tetragonal Sr4As2O (I4/mmm) | DFT-HSE06 | calculated least direct gap: 1.90 eV | calculated band gap with spin-orbit coupling: 1.74 eV
monoclinic Ce2ZrO6 (P2_1/m) | DFT-HSE06 | calculated least direct gap: 3.51 eV
rhombohedral NaGaO2 (sodium gallate) (R-3m) | DFT-HSE06 | calculated least direct gap: 5.32 eV
Ra2GeO4 (Cmce) | DFT-HSE06 | calculated least direct gap: 4.94 eV
triclinic WAs2O7 (P1) | r2SCAN+U | calculated least direct gap: 3.48 eV
hexagonal KBiO3 (potassium bismuthate) (P6_322) | DFT-HSE06 | calculated least direct gap: 2.83 eV | calculated band gap with spin-orbit coupling: 2.80 eV | density: 5.73 g/cm³ | energy above competing phases: 7 meV/atom; vs measured: KBiO3 (phase not stated): band gap 2.04 eV
triclinic BiTaO4 (bismuth tantalate) (P-1) | DFT-HSE06 | calculated least direct gap: 4.27 eV | density: 9.19 g/cm³ | energy above competing phases: 13 meV/atom; vs measured: band gap 2.77 eV (powder, UV-visible diffuse reflectance); BiTaO4 (phase not stated): density 9.149 g/cm³ (from XRD lattice parameters)
tetragonal CsRbSc2O4 (P4/nmm) | DFT-HSE06 | calculated least direct gap: 5.30 eV